{"compound": "SrZnBi2", "space_group": "I4/mmm", "system": "(107) surface", "method": "PBEsol", "surface energy per unit area [J/m2]": 0.53}
{"compound": "titanium tin oxide (Ti3Sn7O20)", "space_group": "Cmmm, #65", "method": "HSE06", "computed minimum direct band gap [eV]": 3.70}
{"compound": "orthorhombic BiVO4", "method": "HSE06", "computed minimum direct band gap [eV]": 3.66, "computed SOC-corrected band gap [eV]": 3.43}
{"compound": "lutetium titanium tantalum oxide (LuTiTaO6)", "space_group": "P21/c, #14", "system": "(011) surface plane", "method": "r²SCAN", "surface energy per unit area [J/m2]": 1.24}
{"compound": "silver magnesium aluminum sulfide (AgMg2AlS4)", "space_group": "Pmn21, #31", "method": "r²SCAN+rVV10", "cell volume per atom [A^3/atom]": 21.8}
{"compound": "nickel ruthenium silicide (Ni3RuSi2)", "space_group": "Pmc21, #26", "method": "r²SCAN with the coupling to phonons", "Sommerfeld constant from r2SCAN with any spin-orbit coupling correction included [mJ/(mol K²)]": 6.34}
{"compound": "LaMnSi", "space_group": "P4/nmm", "method": "r²SCAN", "bulk elastic modulus [GPa]": 61}
{"compound": "Mg2Ge3O8", "space_group": "P4332, #212", "method": "G₀W₀@r²SCAN, before the exciton", "computed G0W0 band gap without excitonic effects [eV]": 6.45}
{"compound": "hafnium telluride (Hf2Te)", "space_group": "P63/mmc, #194", "method": "optB86b-vdW", "net magnetic moment μ [Bohr magnetons per atom]": 0.00}
{"compound": "zinc-blende AlAs", "space_group": "F-43m, #216", "system": "(311) surface plane", "method": "PBEsol", "remark": "may be polar", "surface energy per unit area [J/m2]": 1.03}
{"compound": "sodium lithium telluride (NaLiTe)", "space_group": "Pnma, #62", "method": "HSE06", "computed energy band gap [eV]": 3.13}
{"compound": "palladium indium selenide (Pd2InSe3)", "space_group": "P-3m1, #164", "method": "r²SCAN", "room-temperature resistivity [uOhm cm]": 62.1}
{"compound": "Ta-Ni-Zn compound TaNi5Zn2", "space_group": "I4/mmm, #139", "method": "r²SCAN", "ρ_calc [g/cm³]": 10.65, "energy above the lowest-energy combination of other phases [meV per atom]": -7, "atomization energy per atom [eV per atom]": 4.57, "D(EF) [per eV per atom]": 0.32}
{"compound": "Zr6ON2", "space_group": "P-31m, #162", "method": "r²SCAN", "shear modulus of elasticity [GPa]": 93, "elastic modulus [GPa]": 236}
{"compound": "NdZnBi2", "space_group": "P4/nmm", "method": "r²SCAN+rVV10", "remark": "4f moments left out", "net magnetic moment μ [Bohr magnetons per atom]": 0.00}
{"compound": "barium yttrium manganese oxide (Ba5Y8Mn4O21)", "space_group": "I4/m, #87", "system": "(110) surface plane", "method": "r²SCAN+U", "surface energy per unit area [J/m2]": 1.06}
{"compound": "Sr-Pd-Cd compound Sr2Pd2Cd", "space_group": "Immm, #71", "method": "PBEsol", "room-temperature resistivity [uOhm cm]": 10.6}
{"compound": "Rh-Cu-Ga compound RhCuGa2", "space_group": "Fm-3m, #225", "method": "r²SCAN", "cell volume per atom [A^3/atom]": 13.4}
{"compound": "calcium tin oxide (Ca3Sn2O7)", "space_group": "Cmc21, #36", "method": "r²SCAN", "r2SCAN-BTE κl ∥ a at room temperature [W/(m·K)]": 4.12, "phonon thermal conductivity along b at room temperature from r²SCAN Boltzmann transport calculations [W/(m·K)]": 4.87, "κph ∥ c (300 K, BTE, r2SCAN) [W/(m·K)]": 5.31, "Λ at κ_cum/κL = 0.5 (r2SCAN phonon BTE, 300 K) [nm]": 42.9, "directionally averaged lattice thermal conductivity κl at room temperature for a monoisotopic composition (Peierls–Boltzmann equation, r2SCAN) [W/(m·K)]": 4.79, "4-phonon to total scattering rate ratio for heat-carrying modes (phonon BTE, r2SCAN, 300 K) [%]": 8.7}
{"compound": "zinc selenide (ZnSe)", "space_group": "P63mc, #186", "method": "HSE06", "HSE06 lattice thermal conductivity in the a direction at room temperature from the phonon BTE [W/(m·K)]": 15.55, "phononic thermal conductivity κph parallel to the crystallographic b axis at room temperature from the BTE at the HSE06 level [W/(m·K)]": 15.55, "κL along c at room temperature (HSE06, phonon BTE) [W/(m·K)]": 12.21, "phonon mean free path at which the normalized cumulative κL reaches 0.5 (BTE with HSE06, T = 300 K) [nm]": 112.9, "directionally averaged lattice thermal conductivity κL of the isotopically pure crystal at room temperature from the HSE06 phonon BTE [W/(m·K)]": 15.22, "relative contribution of four-phonon processes to the scattering of heat-carrying modes at room temperature, from the Boltzmann transport equation with HSE06 [%]": 14.2, "lab value": "ZnSe (F-43m): thermal conductivity = 19 W/(m K) (300 K); ZnSe (cubic, F-43m): thermal conductivity = 18 W/(m K) (single crystal)"}
{"compound": "Mg2SiSe4", "space_group": "Pnma", "method": "HSE06", "clamped-ion dielectric permittivity ε(∞)": 5.42, "lowest zone-center optical phonon frequency [1/cm]": 43, "maximum zone-center phonon frequency with LO-TO splitting [1/cm]": 478}
{"compound": "strontium vanadium oxide (SrV2O6)", "space_group": "Pnma, #62", "method": "strained cells' levels (r²SCAN, without spin-orbit coupling)", "CBM deformation potential E_def [eV]": 0.7}
{"compound": "sodium yttrium oxide (NaYO2)", "space_group": "C2/c, #15", "method": "r²SCAN", "net magnetic moment μ [Bohr magnetons per atom]": 0.00}
{"compound": "Sc4CoTe", "space_group": "Pnma", "method": "r²SCAN+rVV10", "ρ_calc [g/cm³]": 4.91, "energy above the lowest-energy combination of other phases [meV per atom]": 18, "atomization energy per atom [eV per atom]": 4.62, "D(EF) [per eV per atom]": 0.76}